Ag<sub>2</sub>NaSbBr<sub>6</sub> (space group No. 146), neutral Cu in an interstitial position, 30-atom simulation cell; PBEsol+D3(BJ); total magnetization of the cell: 1 μ_B; max. atomic spin moment m<sub>s</sub>: 0.674 μ_B
Pb<sub>3</sub>MgS<sub>3</sub>Se (space group No. 160), As substituting for Se, 1 in every 4 substituted; DFT (r2SCAN); a: 4.087 angstrom; c-axis length: 41.14 angstrom; mean distance between the dopant and its 6 nearest neighbours: 2.951 angstrom; relative change in volume per atom: -0.866 %
Pb<sub>3</sub>GeTe<sub>12</sub> (space group No. 139); SG4; formation energy from the elements: -0.10 eV atom⁻¹
AgCa<sub>5</sub> (space group No. 123); r²SCAN+SOC; DOS within ~0.2 eV of E<sub>F</sub>: 1.021 states/eV per atom
MgZnO2 (space group Cmmm), neutral O vacancy (site 3 of 4), 24-atom cell; hybrid DFT (HSE06); computed largest energy gap near the Fermi level: 2.002 eV; computed highest occupied to lowest unoccupied eigenvalue gap: 2.002 eV [observed: MgZnO2 (alloy, P63mc): band gap = 4.5 eV (film)]
Zn<sub>3</sub>Fe<sub>4</sub>, thin film exposing the (001) face, ≈10-Å-thick layer, film plane {100} in the underlying cubic frame, outermost Zn exchanged for In; DFT (PBEsol); DOS within ~0.2 eV of E<sub>F</sub>: 0.750 states/eV per atom; spin polarisation near the Fermi level: -3.93 %; max. atomic spin moment m<sub>s</sub>: 2.188 μ_B
Ni<sub>5</sub>Ir (space group No. 38), neutral vacancy on the Ir sublattice, 36-atom simulation cell; DFT (r2SCAN); DOS within ~0.4 eV of E<sub>F</sub>: 1.256 states/eV per atom; spin polarisation near the Fermi level: -65.32 %; total magnetization of the cell: 26.93 μ_B; max. atomic spin moment m<sub>s</sub>: 0.913 μ_B
SnGe<sub>3</sub>SeTe<sub>3</sub> (space group No. 6); GW (G0W0 from r²SCAN); computed largest energy gap near the Fermi level: 0.477 eV; computed highest occupied to lowest unoccupied eigenvalue gap: 0.477 eV
Hg<sub>4</sub>Pt<sub>4</sub>Zr (space group No. 139); DFT (r2SCAN) (remark: doubtful); formation energy from the elements: -0.05 eV atom⁻¹
Tl<sub>3</sub>Ca (111) (space group No. 221), 11.0 Å thick film; hybrid DFT (HSE06) (remark: doubtful); DOS within ~0.2 eV of E<sub>F</sub>: 0.621 states/eV per atom
NbPtS2Se2 (space group Pm), sheet, 3 layers; r²SCAN+D3(BJ) (remark: doubtful); work function φ: 5.16 eV
NiNa<sub>2</sub>O<sub>3</sub> (space group No. 12); MACE-MPA-0+D3(BJ) (machine-learned potential); atomic volume: 10.2 Å³/atom